formula & symmetry & system & experimental value & theory & remark & result \\
\hline
Tl2TiFCl4 & P4/mmm & - & - & hybrid DFT (HSE06) & - & calculated largest energy gap near the Fermi level 2.325 eV; calculated E_gap (HOMO-LUMO) 2.325 eV; maximum atom-resolved spin moment 0.757 Bohr magnetons \\
Ga5AlP3As3 & P3m1, #156 & - & - & HLE16 & - & calculated largest energy gap near the Fermi level 1.350 eV; calculated E_gap (HOMO-LUMO) 1.350 eV \\
thorium(IV) nitride & R-3m, #166 & P substituting for N (P_N) (3-fold site), dopant: P, 6.25% & undoped Th3N4 (R-3m): band gap 1.7 eV & DSH & - & calculated largest energy gap near the Fermi level 2.435 eV; calculated E_gap (HOMO-LUMO) 2.435 eV \\
silica & P1, #1 & vanadium substituting for Si (site 2 of 4), substituted fraction x = 1/16 & undoped SiO2 (quartz, P3121): band gap 9.0 eV (approximate) & r²SCANh & - & calculated largest energy gap near the Fermi level 2.548 eV; calculated E_gap (HOMO-LUMO) 2.251 eV; net μ_spin per cell 1 Bohr magnetons; maximum atom-resolved spin moment 0.793 Bohr magnetons \\
SnGe7Si4 & Pm, #6 & - & - & r²SCAN-L & - & calculated largest energy gap near the Fermi level 0.209 eV; calculated E_gap (HOMO-LUMO) 0.209 eV \\
Zn2SiO4 & I-42d & As substituting for Si, 1 in 6 & undoped Zn2SiO4 (willemite, R-3): band gap 5.4 eV & r²SCAN+D4+SOC & - & calculated largest energy gap near the Fermi level 2.946 eV; calculated E_gap (HOMO-LUMO) 0.000 eV \\
In6AlPAs6 & Imm2, #44 & - & - & r²SCANh & - & calculated largest energy gap near the Fermi level 0.885 eV; calculated E_gap (HOMO-LUMO) 0.885 eV \\
Mo2S3Se & R3m, #160 & - & Mo2S3Se (alloy, P63/mmc): optical gap 1.79 eV (1 layer, photoluminescence) & HSE06+D3(BJ) & - & calculated largest energy gap near the Fermi level 0.600 eV; calculated E_gap (HOMO-LUMO) 0.600 eV \\
Ga3AlPAs3 & Pmm2, #25 & - & - & DSH & - & calculated largest energy gap near the Fermi level 2.029 eV; calculated E_gap (HOMO-LUMO) 2.029 eV \\
zinc-blende CdS & F-43m & I substituting for S, 1 in 16 & undoped CdS (sphalerite, F-43m): band gap 2.42 eV (298 K) & mBJ & - & calculated largest energy gap near the Fermi level 2.412 eV; calculated E_gap (HOMO-LUMO) 0.000 eV \\
HfV2MoO6 & R3 & - & - & LC-ωPBE & doubtful & calculated largest energy gap near the Fermi level 6.675 eV; calculated E_gap (HOMO-LUMO) 6.675 eV; maximum atom-resolved spin moment 2.449 Bohr magnetons \\
InGaSTe & - & neutral antisite Te on the S sublattice (Te_S) in a sheet, supercell of 36 atoms & - & DFT (PBEsol) & - & calculated largest energy gap near the Fermi level 1.611 eV; calculated E_gap (HOMO-LUMO) 1.611 eV \\
In4Al3P6As & R3m & Sn substituting for In (site 1 of 4), 1 in 12 & - & hybrid DFT (HSE06) & - & calculated largest energy gap near the Fermi level 1.366 eV; calculated E_gap (HOMO-LUMO) 0.000 eV \\
K2PbZrSe4 & P2/m & - & - & HSEsol & - & calculated largest energy gap near the Fermi level 0.954 eV; calculated E_gap (HOMO-LUMO) 0.954 eV \\
CaZnPH & P63mc, #186 & neutral H vacancy (V_H), supercell of 32 atoms & - & hybrid DFT (HSE06) & doubtful & calculated largest energy gap near the Fermi level 0.497 eV \\
K2TeBr4I2 & I4/m & - & - & hybrid DFT (HSE06) & - & calculated largest energy gap near the Fermi level 2.405 eV; calculated E_gap (HOMO-LUMO) 2.405 eV \\
SrBi2O4 & C2/m, #12 & Se substituting for O (Se_O) (site 2 of 4), substituted fraction x = 1/16 & - & hybrid DFT (HSE06) & - & calculated largest energy gap near the Fermi level 3.395 eV; calculated E_gap (HOMO-LUMO) 3.395 eV \\
In8P3As5 & P3m1, #156 & neutral As vacancy (V_As) (site 2 of 5), supercell of 48 atoms & - & hybrid DFT (HSE06) & - & calculated largest energy gap near the Fermi level 0.235 eV; calculated E_gap (HOMO-LUMO) 0.000 eV; maximum atom-resolved spin moment 0.090 Bohr magnetons \\
MgCdZn2O4 & R3m & - & - & hybrid DFT (HSE06) & - & calculated largest energy gap near the Fermi level 1.955 eV; calculated E_gap (HOMO-LUMO) 1.955 eV \\
strontium stannate & Imma, #74 & - & SrSnO3 (perovskite, Pnma): optical gap 4.06 eV & DFT (r2SCAN) & - & calculated largest energy gap near the Fermi level 2.520 eV; calculated E_gap (HOMO-LUMO) 2.520 eV \\
delafossite CuGaO2 & R-3m & Bi substituting for Ga, 7.69% Bi & undoped CuGaO2 (R-3m): band gap 2.55 eV (powder, optical absorption) & DFT-LDA & - & calculated largest energy gap near the Fermi level 1.040 eV; calculated E_gap (HOMO-LUMO) 1.040 eV \\
Ti2Si3C5 & Imm2 & Ge substituting for C (next to 4 Si), 1 in 25 & - & hybrid DFT (HSE06) & - & calculated largest energy gap near the Fermi level 0.876 eV; calculated E_gap (HOMO-LUMO) 0.876 eV \\
chalcopyrite CuBSe2 & - & - & - & DFT-LDA & - & calculated largest energy gap near the Fermi level 1.468 eV; calculated E_gap (HOMO-LUMO) 1.468 eV \\
CaMgF4 & C2/c & - & - & hybrid DFT (HSE06) & - & calculated largest energy gap near the Fermi level 9.294 eV; calculated E_gap (HOMO-LUMO) 9.294 eV \\
NaAgGa2S4 & I-4, #82 & - & - & DFT (r2SCAN) & - & calculated largest energy gap near the Fermi level 2.215 eV; calculated E_gap (HOMO-LUMO) 2.215 eV \\
barium tellurate & P21/c, #14 & P substituting for O (P_O) (site 2 of 4), substituted fraction x = 1/32 & - & hybrid DFT (HSE06) & - & calculated largest energy gap near the Fermi level 2.469 eV; calculated E_gap (HOMO-LUMO) 2.469 eV; net μ_spin per cell 1 Bohr magnetons; maximum atom-resolved spin moment 0.555 Bohr magnetons \\
CaGa4O7 & C2/c & Pd substituting for Ga (site 1 of 2), 6.25% Pd & - & r²SCAN+D3(BJ)-ATM & - & calculated largest energy gap near the Fermi level 1.262 eV; calculated E_gap (HOMO-LUMO) 1.262 eV \\
CaTiF5 & C2/c, #15 & S substituting for F (S_F) (site 1 of 3), substituted fraction x = 1/20 & - & hybrid DFT (HSE06) & doubtful & calculated largest energy gap near the Fermi level 1.342 eV; calculated E_gap (HOMO-LUMO) 1.173 eV \\
KScS2 & R-3m, #166 & N substituting for S (N_S), dopant: N, 5.56% & - & hybrid DFT (HSE06) & - & calculated largest energy gap near the Fermi level 2.850 eV; calculated E_gap (HOMO-LUMO) 0.000 eV \\
magnesium tetraboride & Pnma, #62 & - & - & HSE03 & - & calculated largest energy gap near the Fermi level 0.579 eV; calculated E_gap (HOMO-LUMO) 0.579 eV \\
Ga2Al2P3As & Pm, #6 & neutral antisite Ga on the Al sublattice (Ga_Al) (next to 2 As and 2 P), supercell of 32 atoms & - & hybrid DFT (HSE06) & - & calculated largest energy gap near the Fermi level 2.051 eV; calculated E_gap (HOMO-LUMO) 2.051 eV \\
Cu2ZnSiS3Se & Cm, #8 & - & - & M06-SX & - & calculated largest energy gap near the Fermi level 2.540 eV; calculated E_gap (HOMO-LUMO) 2.540 eV \\